## HfAsP in P4/nmm, No. 129
GGA-PBEsol results
volume per atom: 16.9 Å³/atom

## Mn5Ge in P-3m1, No. 164
r²SCAN results
volume per atom: 14.9 Å³/atom

## ScLa2Y in P4/mmm, No. 123
OFR2 results
electronic DOS in a window of about ±0.2 eV centered on the Fermi energy: 1.348 states/eV per atom
average Fermi velocity: 3.097 10⁵ m/s

## BaRh2GaAs in I4mm, No. 107, -1% biaxial strain parallel to (100)
optB88-vdW results
volume per atom: 21.6 Å³/atom

## Ta3Mn in P4/mmm
HSE results
electronic DOS in a window of about ±0.2 eV centered on the Fermi energy: 0.466 states/eV per atom
average Fermi velocity: 6.714 10⁵ m/s

## Be4IrTl in F-43m, No. 216
PET-OMAD-S (machine-learned potential) results
bulk modulus B_0: 158 GPa

## CoGa2 in P4/mmm, No. 123, -2% biaxial strain parallel to (110)
r2SCAN+rVV10 results
volume per atom: 14.2 Å³/atom

## Ti6Cd2Cu in Fmmm, No. 69, uniaxially strained by +1.5% along [010]
GGA-PBEsol results
electronic DOS in a window of about ±0.2 eV centered on the Fermi energy: 0.848 states/eV per atom
total energy per atom referenced to zero strain: 0.396 meV atom⁻¹
uniaxial stress σ (positive in tension): 0.507 GPa

## alpha-copper gallium oxide, pressure: 10 GPa
r2SCAN+D3(BJ)-ATM results
remark: without LO-TO splitting
highest phonon wavenumber at q = 0 (without LO–TO splitting): 779 cm⁻¹
expt.: CuGaO2 (rhombohedral delafossite, R-3m) at ambient pressure: highest zone-centre phonon 729 cm⁻¹ (Raman spectroscopy)

## KRb3Sr4Bi4 in I4mm, No. 107
HSE results
highest Γ-point phonon frequency of the simulation cell: 144.4 cm⁻¹
mixing energy relative to RbSrBi and KSrBi in the P4/nmm structure: 0.750 meV atom⁻¹

## NiRhAl2 in I-4m2, No. 119
MACE-MPA-0 (machine-learned potential) results
formation energy from the elements: -0.69 eV per atom

## CsCl3 in R-3m, No. 166
GGA-PBEsol results
θ_D from elastic constants: 141.5 K

## CuYSe2 in P3m1
HSE results
remark: doubtful: it includes the strain energy of another functional's geometry
formation energy from the elements: -1.20 eV per atom

## Ba3Se2Te in P-3m1, No. 164
LDA results
θ_D from elastic constants: 206.3 K

## Sr2ZnCd3Ga2Si2 in C2, No. 5
r²SCAN results
average of the 5 shortest interatomic distances from the Ga site: 2.663 Å

## In2Al4Se3S3 in Cm
HSE06+D3(BJ) results
formation energy from the elements: -0.80 eV per atom

## LaTiRh2Zn in I-4m2, No. 119
SevenNet-l3i5 (machine-learned potential) results
elastic stiffness c44: 17.07 GPa
Poisson's ratio ν_H in the Hill approximation: 0.426
polycrystalline longitudinal elastic wave velocity v_l: 4.372 km s⁻¹
speed of sound (shear waves, polycrystal): 1.565 km s⁻¹
θ_D from elastic constants: 197.7 K

## NbWRu6Si4 in I4/mmm, No. 139, uniaxially strained by -1% along [001]
r²SCAN results
remark: without LO-TO splitting
highest phonon wavenumber at q = 0 (without LO–TO splitting): 424 cm⁻¹

## KCd2InSe4 in I-42m, No. 121, +3% biaxial strain parallel to (001)
GGA-PBEsol results
remark: doubtful: it relaxed to a cell whose proportions differ from the given one's by over 8%
total energy per atom referenced to zero strain: 1.768 meV atom⁻¹
⟨σ_∥⟩ (tension positive): 0.307 GPa

## CaC2-III in C2/m
DD-r2SCANH results
theoretical E_gap: 4.28 eV

## LiBeAs in P63mc
r²SCAN results
hole effective mass (harmonic mean over directions): 0.234 m₀

## cubic magnesium silicide
PBEsol on HSE06 bands + spin-orbit coupling results
μ_n (directional avg., T = 300 K): 551.3 cm²/Vs
average electron mobility μ_e parallel to the strain plane at 300 K: 551.3 cm²/Vs
mobility of electrons along the normal to the strained plane at T = 300 K: 551.3 cm²/Vs
300 K hole mobility μ_p, avg. over crystal directions: 167.8 cm²/Vs
hole mobility at 300 K averaged over directions in the strained plane: 167.8 cm²/Vs
hole mobility μ_⊥ at 300 K (perpendicular to the strain plane): 167.8 cm²/Vs
expt.: electron mobility 405 cm²/(V s) (300 K, Hall mobility), hole mobility 65 cm²/(V s) (300 K, Hall mobility)

## SnGe3C2 in P3m1, No. 156, -1.6% biaxial strain parallel to (0001)
GGA-PBEsol results
theoretical E_gap: 0.00 eV

## CaYSe2 in R-3m
HSE results
remark: doubtful: it includes the strain energy of another functional's geometry
formation energy from the elements: -2.07 eV per atom

## SnFBr in C2/m, No. 12
r2SCAN+rVV10 results
softest optical mode frequency at q = 0 (negative if unstable): 49.19 cm⁻¹

## Pd2CuSn in I4/mmm, No. 139
r²SCAN results
formation energy from the elements: -0.39 eV per atom

## Hf2TiCoV4Ge4 in Amm2, No. 38, pressure: 10 GPa
GGA-PBEsol results
electronic DOS in a window of about ±0.4 eV centered on the Fermi energy: 0.712 states/eV per atom

## PbHgZn2S4 in R3m, No. 160, at the lattice parameters of CdHgZn2S4
HSE results
softest optical mode frequency at q = 0 (negative if unstable): -33.11 cm⁻¹

## SrCu2Te2 in I4/mmm, No. 139
MVS results
remark: doubtful
hole effective mass (harmonic mean over directions): 0.621 m₀

## SiH3I in Pmn21
r2SCAN+D3(BJ) results
softest optical mode frequency at q = 0 (negative if unstable): 32.98 cm⁻¹

## silver aluminium selenide in P3m1, No. 156
r²SCAN results
softest optical mode frequency at q = 0 (negative if unstable): 42.07 cm⁻¹
average high-frequency dielectric constant: 8.164
mean long-wavelength refractive index: 2.857
expt.: AgAlSe2 (chalcopyrite, I-42d): refractive index 2.47

## Ta4Cr in I4/m, No. 87
HSE results
softest optical mode frequency at q = 0 (negative if unstable): 106.2 cm⁻¹